Simulation summary

Task: estimate the LDA result for Na2CN2 (space group C2/m).
Answer: direction-averaged optical dielectric constant 2.796 and isotropically averaged refractive index n(λ → ∞) 1.672

Q: What does r²SCAN+D3(BJ)-ATM give for NbAu₅ (space group P2/m)?
A: The average DOS within approximately ±0.4 eV of the Fermi level is 0.709 states/eV per atom.

Task: estimate the r2SCAN result for V₂CrFe (space group Fm-3m) (remark: without LO-TO splitting).
Answer: ω_max(Γ) 310 cm⁻¹

Task: estimate the HSEsol result for TiTa₂SiC₄ (space group P3m1) (remark: doubtful; without LO-TO splitting).
Answer: ω_max(Γ) 747 cm⁻¹

Task: estimate the PET-OMat-S (machine-learned potential) result for In2Al3P4As (space group R3m) (on the lattice of In2Ga3P4As) (remark: without LO-TO splitting).
Answer: ω_max(Γ) 428 cm⁻¹

Q: What does rigid-ion Morse (force field) give for Ca2ZnO3 (space group Pnma)?
A: The incompressibility is 114 GPa.

Task: estimate the HSE06 result for CaVB₄ (space group P6/mmm).
Answer: elastic stiffness constant C33 389.7 GPa, elastic stiffness constant C44 168.9 GPa, isotropic Poisson ratio (VRH) 0.126, polycrystalline longitudinal sound velocity 10.76 km/s, isotropic aggregate V_S 7.036 km/s and Debye temperature Θ_D from the average sound velocity 1083 K

Q: What does PET-OMat-S (machine-learned potential) give for AlB₂PAs₂ (space group Imm2)?
A: The arithmetic mean of the Voigt and Reuss shear moduli is 79.71 GPa, the VRH-averaged elastic modulus E is 192.0 GPa, the isotropic Poisson ratio (VRH) is 0.204, the empirically predicted hardness H_V is 12.04 GPa, the polycrystalline longitudinal sound velocity is 7.364 km/s and the isotropic aggregate V_S is 4.490 km/s.

Q: What does PBEsol give for Rb2AuI (space group R-3m)?
A: The formation energy per atom is -0.8 eV atom⁻¹.

Q: What does r²SCAN+rVV10 give for ZrHf₂S₂Se₄ (space group C2/m)?
A: The formation energy per atom is -1.7 eV atom⁻¹.

Task: estimate the SCAN result for Ta₂Nb₃VC₆ (space group P3m1).
Answer: average DOS within approximately ±0.4 eV of the Fermi level 0.370 states/eV per atom

Task: estimate the BEEF-vdW result for GaIn₃N₄ (space group Pmn2₁) (remark: doubtful: the gap is so narrow that the bands may be crossed or inverted).
Answer: calculated band gap 0.0 eV

Task: estimate the r2SCAN result for Ti₃NbN₄ (space group Pm-3m).
Answer: average DOS within approximately ±0.2 eV of the Fermi level 0.427 states/eV per atom, arithmetic mean of the Voigt and Reuss shear moduli 201.9 GPa, VRH-averaged elastic modulus E 495.4 GPa, elastic stiffness constant C11 680.6 GPa, elastic stiffness constant C12 113.2 GPa and elastic stiffness constant C44 160.4 GPa

Task: estimate the r2SCAN result for Ta₄ZrNb (space group P2/m).
Answer: average DOS within approximately ±0.4 eV of the Fermi level 1.348 states/eV per atom, maximum zone-centre vibrational frequency of the computational cell 176.3 cm⁻¹ and alloy formation enthalpy from the I4/mmm parent compounds Ta₂Nb and Ta₂Zr 30.98 meV atom⁻¹

Task: estimate the HSE06 result for Sr₂Fe₂OSe₂F₂ (space group I4/mmm).
Answer: net magnetic moment μ 0.9 μB per atom

Task: estimate the PBEsol result for Cd2Sn3O8 (space group C2/m) (at 3 GPa) (remark: without LO-TO splitting).
Answer: ω_max(Γ) 646 cm⁻¹

Q: What does optPBE-vdW give for Cs₃RbS₂ (space group P-4m2)?
A: The volume per atom is 44 A^3/atom.

Task: estimate the r²SCAN+D3(BJ)-ATM result for O (space group Cmme).
Answer: volume per atom 12 A^3/atom

Q: What does N12 give for YPt₂Pd (space group P4/mmm) (remark: without LO-TO splitting)?
A: The ω_max(Γ) is 197 cm⁻¹.

Q: What does r2SCAN give for VTiSiC3 (space group P3m1)?
A: The ρ is 3.893 g/cc, the mean nearest-neighbor separation is 1.924 Å, the a-axis length is 3.162 Å, the c-axis length is 8.027 Å and the average nearest-neighbor distance at the 4-coordinate V site is 1.946 Å.

Task: estimate the PBEsol result for MoGe (space group P213).
Answer: lowest zone-center optical phonon frequency (negative if imaginary) 105.9 cm⁻¹

Q: What does HSE06 give for K₂PtP₂ (space group Cmcm)?
A: The calculated minimum vertical band gap is 1.375 eV.

Task: estimate the RPA@r²SCAN result for BeS (space group P6₃/mmc).
Answer: relative energy vs. the wurtzite polymorph 568.5 meV atom⁻¹

Task: estimate the DD-r²SCANH result for thortveitite (Sc₂Si₂O₇) (space group C2/m) (under biaxial strain of +2.4% in the (001) plane).
Answer: calculated band gap 7.9 eV

Q: What does EAM (force field) give for Au₃Cu (space group Pm-3m) (under biaxial strain of +1% in the (110) plane)?
A: The volume per atom is 15 A^3/atom.
In experiments on unstrained Au3Cu (Pm-3m), the volume is 15.58 Å³/atom (diffraction).

Q: What does r2SCAN give for Bi₂OS₂ (space group Cmc2₁)?
A: The formation energy per atom is -0.7 eV atom⁻¹.

Task: estimate the r2SCAN result for HfPdSi (space group Pnma).
Answer: incompressibility 183 GPa

Task: estimate the r2SCAN result for MgCd3 (space group I4/mmm) (on the lattice of MgAg3).
Answer: mean nearest-neighbor separation 2.907 Å and average nearest-neighbor distance at the 12-coordinate Cd site 2.911 Å

Q: What does BLYP give for Y2CoPtB (space group P4/mmm)?
A: The formation energy per atom is -0.7 eV atom⁻¹.

Task: estimate the HSE06 result for ZnAl₂SnN₄ (space group I-42m).
Answer: calculated minimum vertical band gap 2.921 eV, directional harmonic mean hole mass ⟨1/m_h*⟩⁻¹ 0.508 mₑ, arithmetic mean of the Voigt and Reuss shear moduli 97.14 GPa, VRH-averaged elastic modulus E 247.5 GPa, elastic stiffness constant C11 253.4 GPa and elastic stiffness constant C12 145.4 GPa

Task: estimate the PET-OMat-S (machine-learned potential) result for anhydrite (CaSO4) (space group Cmcm) (-0.8% uniaxial strain along [100]).
Answer: average lattice thermal conductivity at 300 K 4.714 W/(m K) and isotopically pure lattice thermal conductivity κ_pure at 300 K, averaged over x, y and z 4.748 W/(m K)
Experiment gives unstrained CaSO4 (anhydrite, Cmcm) a thermal conductivity of 4.76 W/(m K) (polycrystal, 298 K, average over crystal orientations).

Q: What does PET-OMat-S+D3(BJ) (machine-learned potential) give for LiCuGa₂Se₂S₂ (space group C2) (under biaxial strain of +2.4% in the (010) plane)?
A: The volume per atom is 21 A^3/atom.